Calculated properties

- ScZr2N3 (Pnnm, no. 58): r2SCAN meta-GGA E_f -2.1 eV atom⁻¹
- GeSb2O5 (Cmc21, no. 36): r2SCAN+rVV10 E_f -1.6 eV atom⁻¹
- VMo4GeB2 (I4/mcm): r2SCAN meta-GGA E_f -0.5 eV atom⁻¹
- Hg2Sn (P-3m1, no. 164): r2SCAN+rVV10 E_f 0.1 eV atom⁻¹
- Ac3BiFe4O12 (R3): r2SCAN+U E_f -2.5 eV atom⁻¹
- orthorhombic dibarium silicate: r2SCAN meta-GGA E_f -3.3 eV atom⁻¹; vs observed: formation enthalpy -2297 kJ/mol (298 K, calorimetry)
- ScHf4GaSb2 (I4/mcm, no. 140): r2SCAN+rVV10 E_f -0.7 eV atom⁻¹
- MgBeSe2 (P3m1, no. 156): r2SCAN+rVV10 E_f -1.0 eV atom⁻¹
- Zr2TiN4 (Pnma, no. 62): HSE06 hybrid DFT E_f -1.6 eV atom⁻¹
- Tl3MoF6 (C2/m): r2SCAN+U E_f -2.3 eV atom⁻¹
- thallium(I) metaphosphate (TlPO3) (P-421c, no. 114): r2SCAN meta-GGA E_f -2.0 eV atom⁻¹
- PdPtSe2 (P42/m, no. 84): HSE06 hybrid DFT E_f -0.5 eV atom⁻¹
- TiV4C (P4/nmm, no. 129): r2SCAN meta-GGA E_f -0.3 eV atom⁻¹
- Sn4Se3S (Pm, no. 6): r2SCAN+rVV10 E_f -0.5 eV atom⁻¹
- CsReO4 (Pnma): r2SCAN+rVV10 E_f -2.1 eV atom⁻¹; vs observed: formation enthalpy -1.859 eV/atom (298 K)
- ScAlN2 (Pna21, no. 33): r2SCAN meta-GGA E_f -1.7 eV atom⁻¹
- CsBiO3 (Pm-3m, no. 221): r2SCAN meta-GGA E_f -1.1 eV atom⁻¹
- Sc4GeS3 (I4/mmm, no. 139): r2SCAN meta-GGA E_f -1.9 eV atom⁻¹
- Hg3As2S6 (P-3, no. 147): r2SCAN+rVV10 E_f -0.1 eV atom⁻¹
- Ca2Ta2O6F (Fd-3m, no. 227): r2SCAN+rVV10 E_f -3.4 eV atom⁻¹
- CaCdO2 (Fd-3m): r2SCAN meta-GGA E_f -2.2 eV atom⁻¹
- ZnGa2ZrN4 (Pc, no. 7): r2SCAN meta-GGA E_f -0.8 eV atom⁻¹
- Zn3BeTe4 (P-43m, no. 215): r2SCAN meta-GGA E_f -0.5 eV atom⁻¹
- CeS (Fm-3m): r2SCAN meta-GGA E_f -2.3 eV atom⁻¹; vs observed: formation enthalpy -459.4 kJ/mol (298 K)
- Be7C2N2 (P-4m2): r2SCAN meta-GGA E_f -0.6 eV atom⁻¹
- CeBiNSe2 (P4/nmm, no. 129): r2SCAN meta-GGA E_f -1.1 eV atom⁻¹
- V3OsN (Pm-3m): r2SCAN meta-GGA E_f -0.6 eV atom⁻¹
- SrFe2O4 (P21/c): r2SCAN meta-GGA E_f -2.1 eV atom⁻¹
- Sc3InO6 (Ibca, no. 73): r2SCAN meta-GGA E_f -3.3 eV atom⁻¹
- beryllium dichloride (BeCl2) (Cmce, no. 64): HSE06+D3 E_f -1.3 eV atom⁻¹; vs observed: BeCl2 (phase not stated): formation enthalpy -511.7 kJ/mol (298 K)
- NdB2C (Pbam, no. 55): r2SCAN meta-GGA E_f -0.5 eV atom⁻¹
- Cr3N2 (I4/mmm): r2SCAN meta-GGA E_f -0.6 eV atom⁻¹